First-principles data

Formula	Space group	Case	Method	Remark	Result	measured
SiBr2Cl2	C2/c	-	rev-vdW-DF2	-	density 2.78 g/cm3; energy above the lowest-energy combination of other phases 9 meV per atom	-
CaSiTeO6	P312	-	r²SCAN	-	formation enthalpy -2.31 eV atom⁻¹	-
Ruddlesden–Popper Sr3V2O7	I4/mmm	no spin	r2SCAN+U	-	formation enthalpy -2.94 eV atom⁻¹	-
Fe19Si12O48	P-1	-	r2SCAN+U+rVV10	-	net magnetic moment μ 0.03 μB per atom	-
TiSc2O5	Cmc21	-	a fit to the RPA's screening (on r2SCAN's bands)	-	range-separation parameter of the model dielectric function 1.39 Å⁻¹	-
CdGd2Se4	Fd-3m	-	r2SCAN+rVV10	-	formation enthalpy -1.72 eV atom⁻¹	-
YF3(111) slab	Pm-3m	-	r2SCAN+rVV10	perhaps lowered by a distortion	surface energy γ 0.78 J m-2	-
half-Heusler PdTiGe	-	-	r²SCAN	-	net magnetic moment μ 0.00 μB per atom	-
MnFeCo2	P4/mmm	(100) surface	r²SCAN	-	surface energy γ 2.61 J m-2	-
SO2	Aea2	-	r2SCAN+D4	-	density 2.03 g/cm3; energy above the lowest-energy combination of other phases -36 meV per atom	SO2 (phase not stated): density 1.928 g/cm³ (82 K)
ScNb2O6	P21/c	-	r²SCAN	-	formation enthalpy -3.14 eV atom⁻¹	-
CaMg2P2O8	P-3	-	diffusion Monte Carlo on cohesion (with LDA's fixed nodes, against r2SCAN)	-	DMC correction to E_coh -0.01 eV atom⁻¹	-
Ag3(SeO4)F	P-43m	-	r²SCAN	-	net magnetic moment μ 0.00 μB per atom	-
Sr(N3)2	Fddd	-	HSE	-	modulus of elasticity (HSE06) 47 GPa; modulus of elasticity in shear 18.3 GPa; HSE06 bulk modulus 38 GPa; ν_poly 0.295	bulk modulus 26 GPa
Y2Se3(100) slab	Fddd	-	r2SCAN+rVV10	-	ionization energy 5.47 eV	-
Heusler InMnNi2	-	-	r²SCAN	-	V/N 13.7 Å³/atom	volume 14.01 Å³/atom (diffraction)